Computed values

- orthorhombic GeS, two-dimensional structure, 4-layer-thick film: rev-vdW-DF2 ionization energy 5.08 eV; vs experimental value: GeS (orthorhombic (GeS-type, Pnma)): ionisation energy 5.7 eV (photoemission)
- InGaSeTe [Cm]: PBE+D3(BJ) lattice constant a 17.35 Å, lattice constant b 4.039 Å, lattice constant c 7.050 Å, density 5.346 g/cm³, mean distance to the nearest neighbour 2.596 Å, β of the conventional cell 100.3 °
- Al3AsIn3P5 [Cm]: GGA-PBEsol volume 23.2 Å³/atom
- ordered Ge0.1Si0.9 [Cm], neutral Ge on the Si site (site 1 of 9), supercell size: 30 atoms: HSE06@PBE (remark: doubtful: the k-points may have missed a band edge, or a crossing of bands) calculated widest gap near the Fermi level 1.239 eV, calculated gap between filled and empty levels 1.239 eV
- ilmenite-type MgO3Si(10-11) slab, 8.0-Å-thick slab: GGA-PBE surface energy 1.56 J/m2
- CNbTa [P3m1]: GGA-PBEsol energy of formation -0.61 eV/atom
- delta-AuSn(10-10) slab [P63/mmc], 11.3-Å-thick slab: GGA-PBEsol work function 4.34 eV
- ordered MgSn0.5Ge0.5O3 [R3], In dopant on a Sn site, 1-in-4 replacement: GGA-PBEsol net spin moment of the cell 1 μB, largest spin moment on one atom 0.180 μB
- NiTi2(111) slab [Fm-3m], 10.0-Å-thick slab: GGA-PBE (remark: doubtful: it includes the strain energy of another functional's geometry) surface energy 1.54 J/m2
- Br5KSn2 [I4/mcm]: GGA-PBE calculated widest gap near the Fermi level 2.373 eV, calculated gap between filled and empty levels 2.373 eV
- GaAl2P2As [Imm2], (010) surface, 5.9 Å film: GGA-PBEsol electron affinity 5.17 eV
- CHfN2Zr2(10-10) slab [P-3m1], 5.6-Å-thick slab: PET-MAD-S 1.6 (machine-learned potential) surface energy 2.85 J/m2
- Ni2Si(010) slab [Pnma], 3.7-Å-thick slab: GGA-PBEsol work function 4.90 eV; vs experimental value: Ni2Si (Pnma): work function 4.9 eV
- nickeline (AsNi), (10-10) facet, 12.5-Å-thick slab: r²SCAN surface energy 0.91 J/m2
- NbS2Cl2 [C2/m]: rev-vdW-DF2 volume 21.7 Å³/atom; vs experimental value: volume 21.75 Å³/atom (diffraction)
- alpha-quartz O2Si(0001) slab [P3221], 7.3-Å-thick slab: PBEsol+D3 electron affinity 4.86 eV; vs experimental value: O2Si (phase not stated): electron affinity 0.9 eV
- ordered Hf0.5Zr0.5Mo2 [F-43m], vanadium dopant on a Zr site, 1-in-4 replacement: optB88-vdW (remark: doubtful: it includes the strain energy of another functional's geometry) substitution energy 1.56 eV
- NiO2Rb2 [I4/mmm]: GGA-PBE bulk modulus 24 GPa
- Li3Te3Tl [Pm-3m], neutral vacant Tl site, supercell size: 28 atoms: GGA-PBEsol density of states within about 0.4 eV of the Fermi level 0.472 states/eV per atom
- ordered ZrSi1.5Ge0.5 [C2]: DFT-LDA density of states within about 0.2 eV of the Fermi level 0.344 states/eV per atom
- gamma-CuTi(001) slab, 17.5-Å-thick slab: GGA-PBE work function 4.16 eV
- ordered Ge0.25Si0.75(11-20) slab [P3m1], hydrogen-terminated film, 5.8 Å thick: GGA-PBE calculated smallest direct gap 2.495 eV
- K2S3(100) slab [Cmc21], 11.0-Å-thick slab: GGA-PBE ionization energy 4.70 eV
- AlBIn2N4(100) slab [I-4], 11.4-Å-thick slab: r²SCAN calculated smallest direct gap 0.694 eV
- ordered Sc0.5Ga0.5N [P3m1]: GGA-PBEsol calculated smallest direct gap 2.272 eV
- ordered Sc0.8Al0.2N [C2/m], neutral vacant N site (next to 2 Al and 4 Sc), 30-atom host supercell, chemical potentials taken from the elemental phases: DFT-LDA (remark: doubtful: it includes the strain energy of another functional's geometry) defect formation energy 3.72 eV
- ordered In0.2Al0.8P0.4As0.6(11-20) slab [R3m], 6.0-Å-thick slab: GGA-PBEsol electron affinity 5.06 eV
- Hf2Se4Te2Zr [C2/m], two-dimensional structure, 2-layer-thick film: r2SCAN+rVV10 (remark: doubtful) density of states within about 0.2 eV of the Fermi level 0.089 states/eV per atom
- ordered Sn0.125Si0.375Ge0.5 [P3m1], Al dopant on a Sn site, 1-in-4 replacement: GGA-PBEsol density of states within about 0.4 eV of the Fermi level 0.090 states/eV per atom
- ordered Cs0.75Rb0.25Cl0.5Br0.5 [I4/mmm]: GGA-PBE density 3.246 g/cm³, mean distance to the nearest neighbour 3.529 Å, lattice constant a 7.138 Å, lattice constant c 14.36 Å, mean distance from Cs to its 6 nearest neighbours 3.591 Å, mean distance from Rb to its 6 nearest neighbours 3.533 Å
- GaIn5Sb6 [Cm]: r²SCAN density 5.568 g/cm³, mean distance to the nearest neighbour 2.779 Å, lattice constant a 19.97 Å, lattice constant b 4.591 Å, lattice constant c 9.188 Å, β of the conventional cell 103.3 °
- Ge7Si4Sn3 [I-4m2], neutral Ge on the Si site (site 2 of 2), supercell size: 28 atoms: GGA-PBE mean outward shift of the defect site's first shell of neighbours 0.048 Å, largest shift of a host atom 0.052 Å